First-principles data

half-Heusler MnPtSb was studied in SCAN, where its net spin moment equals 1.38 μ_B/atom. In the lab, it shows a saturation moment per atom of 1.38 μB.
ZrMn6Sn6 (space group P6/mmm, hexagonal) was studied in optB88-vdW, where its net spin moment equals 0.97 μ_B/atom.
Within PBE, Gd2SeS (space group R-3m, rhombohedral) is found to have a net spin moment of 0.00 μ_B/atom.
CoPd2Ni (space group P4/mmm, tetragonal) (+1.5% biaxial strain in the (110) plane) was studied in PBE, where its net spin moment equals 0.84 μ_B/atom.
CsFe2SiAs (space group I4mm, tetragonal) (spins alternating (110) planes) was studied in optB88-vdW, where its net spin moment equals 0.00 μ_B/atom.
Within PBE, CaMnBi2 (space group P4/nmm, tetragonal) (-2% biaxial strain in the (110) plane) is found to have a net spin moment of 0.00 μ_B/atom.
Within AM05, Mn2PdZn (space group P4/mmm, tetragonal) (+2.4% biaxial strain in the (001) plane) (remark: not the ground state) is found to have a net spin moment of 1.95 μ_B/atom.
Within PBEsol, NaDyPd6O8 (space group Pm-3) is found to have a net spin moment of 0.31 μ_B/atom.
CuCr2O4 (space group Fd-3m) was studied in HSEsol, where its net spin moment equals 0.71 μ_B/atom. When CuCr2O4 (spinel) is measured, the saturation moment per atom is 0.103 μB.
MnPS3 (space group C2/m, monoclinic) (+1.5% uniaxial strain along [010]) was studied in LDA+U, where its net spin moment equals 0.00 μ_B/atom.
EuGe2 (space group P-3m1, trigonal) was studied in PBEsol, where its net spin moment equals 2.30 μ_B/atom.
CrF2 (space group P21/c, monoclinic) (+2.25% uniaxial strain along [100]) was studied in PBE, where its net spin moment equals 1.33 μ_B/atom.
Fe2Rh3In (space group P-3m1) (-0.5% biaxial strain in the (11-20) plane) was studied in PBEsol, where its net spin moment equals 1.40 μ_B/atom.
La4Ni3O8 (space group I4/mmm) (-1% biaxial strain in the (100) plane) was studied in PBE (remark: doubtful), where its net spin moment equals 0.12 μ_B/atom.
Co3Ge2 (space group P-6m2, hexagonal) (+1.5% uniaxial strain along [0001]) was studied in SCAN, where its net spin moment equals 0.67 μ_B/atom.
Ti2RuIrO8 (space group Cmm2, orthorhombic) (-3% uniaxial strain along [010], other dimensions held) was studied in LDA, where its net spin moment equals 0.00 μ_B/atom.